Computed values

crystal & space group & system & theory & remark & result & experiment \\
\hline
MoCrNi2 & P4/mmm & ε_biax = -1.2% in the (001) plane & DFT (PBE) & doubtful & a-axis lattice constant 2.520 angstrom; cell parameter along the c axis 7.603 angstrom; mass per unit volume 9.124 g cm⁻³; average nearest-neighbour interatomic distance 2.513 angstrom; min. Mo–1NN distance 2.520 angstrom; longest Mo–neighbour distance in the first coordination sphere 2.704 angstrom & - \\
Pt3TeSe5 & P3m1 & - & PBE+D3(BJ) & - & a-axis lattice constant 3.823 angstrom; cell parameter along the c axis 14.49 angstrom; mass per unit volume 10.03 g cm⁻³; average nearest-neighbour interatomic distance 2.554 angstrom; min. Pt–1NN distance 2.538 angstrom; longest Pt–neighbour distance in the first coordination sphere 2.627 angstrom & - \\
ordered In1.5Ga1.5N2As & P3m1 & - & DFT (PBEsol) & - & a-axis lattice constant 3.562 angstrom; cell parameter along the c axis 18.42 angstrom; mass per unit volume 6.234 g cm⁻³; average nearest-neighbour interatomic distance 2.154 angstrom; min. In–1NN distance 2.126 angstrom; longest In–neighbour distance in the first coordination sphere 2.195 angstrom & - \\
SnSi2Ge3 & P3m1 & uniaxial [0001] strain of -0.5% & DFT-LDA & - & a-axis lattice constant 4.021 angstrom; cell parameter along the c axis 9.813 angstrom; mass per unit volume 4.746 g cm⁻³; average nearest-neighbour interatomic distance 2.407 angstrom; min. Ge–1NN distance 2.358 angstrom; longest Ge–neighbour distance in the first coordination sphere 2.607 angstrom & - \\
WMo2N3 & Cmc21 & +0.75% biaxial strain in the (001) plane & r2SCAN meta-GGA & - & a-axis lattice constant 2.865 angstrom; cell parameter along the b axis 14.93 angstrom; cell parameter along the c axis 5.695 angstrom; mass per unit volume 11.39 g cm⁻³; average nearest-neighbour interatomic distance 2.170 angstrom; min. Mo–1NN distance 2.177 angstrom & - \\
ordered In0.8Al0.2P & Cm & uniaxial [010] strain of -1.5% & DFT (PBEsol) & - & a-axis lattice constant 13.60 angstrom; cell parameter along the b axis 4.037 angstrom; cell parameter along the c axis 10.06 angstrom; mass per unit volume 4.413 g cm⁻³; average nearest-neighbour interatomic distance 2.467 angstrom; min. P–1NN distance 2.369 angstrom & - \\
LiBi8InTe14 & P2/m & - & PBE+D3(BJ) & - & a-axis lattice constant 7.532 angstrom; cell parameter along the b axis 4.375 angstrom; cell parameter along the c axis 23.47 angstrom; mass per unit volume 7.684 g cm⁻³; average nearest-neighbour interatomic distance 3.040 angstrom; cell angle beta (conventional cell) 90.01 ° & - \\
Sr3Ni3SbAs2 & I41md & - & DFT (PBE) & - & a-axis lattice constant 4.333 angstrom; cell parameter along the c axis 43.50 angstrom & - \\
Ga7P3Sb4 & R3m & uniaxial [0001] strain of -1% & DFT (PBEsol) & - & a-axis lattice constant 4.131 angstrom; cell parameter along the c axis 70.07 angstrom; mass per unit volume 5.138 g cm⁻³; average nearest-neighbour interatomic distance 2.461 angstrom; min. Sb–1NN distance 2.571 angstrom; longest Sb–neighbour distance in the first coordination sphere 2.637 angstrom & - \\
Ti2NbN3 & P-3m1 & ε_biax = +1.6% in the (0001) plane & DFT (PBEsol) & - & a-axis lattice constant 3.056 angstrom; cell parameter along the c axis 7.335 angstrom; mass per unit volume 6.456 g cm⁻³; average nearest-neighbour interatomic distance 2.131 angstrom; min. N–1NN distance 2.115 angstrom; longest N–neighbour distance in the first coordination sphere 2.191 angstrom & - \\
MoRu2Ni & P-6m2 & - & DFT (PBE) & - & a-axis lattice constant 2.736 angstrom; cell parameter along the c axis 8.469 angstrom; mass per unit volume 10.79 g cm⁻³; average nearest-neighbour interatomic distance 2.614 angstrom & - \\
ordered Sb2S1.5Se1.5 & P2_1/m & ε_biax = +1% in the (001) plane & r2SCAN+D3(BJ) & - & a-axis lattice constant 11.47 angstrom; cell parameter along the b axis 3.949 angstrom; cell parameter along the c axis 11.64 angstrom; mass per unit volume 5.166 g cm⁻³; average nearest-neighbour interatomic distance 2.562 angstrom; min. Sb–1NN distance 2.462 angstrom & - \\
ordered SnS0.75Se0.5Te0.75 & Pm & uniaxial [010] strain of -2.4% & PBE+D3(BJ) & - & a-axis lattice constant 6.721 angstrom; cell parameter along the b axis 3.767 angstrom; cell parameter along the c axis 12.48 angstrom; mass per unit volume 5.840 g cm⁻³; average nearest-neighbour interatomic distance 2.729 angstrom; min. Te–1NN distance 2.908 angstrom & - \\
PbZrN2 & P3m1 & under 6 GPa pressure & PBE+D3(BJ) & - & a-axis lattice constant 3.462 angstrom; cell parameter along the c axis 6.808 angstrom; mass per unit volume 7.673 g cm⁻³; average nearest-neighbour interatomic distance 2.107 angstrom; min. Zr–1NN distance 2.018 angstrom; longest Zr–neighbour distance in the first coordination sphere 2.066 angstrom & - \\
EuScMn4P4 & P2/m & uniaxial [010] strain of +0.8% & DFT (PBEsol) & - & a-axis lattice constant 6.378 angstrom; cell parameter along the b axis 3.766 angstrom; cell parameter along the c axis 6.421 angstrom; mass per unit volume 5.820 g cm⁻³; average nearest-neighbour interatomic distance 2.334 angstrom; min. P–1NN distance 2.219 angstrom & - \\
Eu2Cd2As3 & C2/m & - & PBE+U & - & a-axis lattice constant 16.50 angstrom; cell parameter along the b axis 4.490 angstrom; cell parameter along the c axis 12.43 angstrom; cell angle beta (conventional cell) 126.5 ° & a = 16.402, b = 4.445, c = 12.311 Å (single crystal, single-crystal X-ray diffraction, on the paper's own axes) \\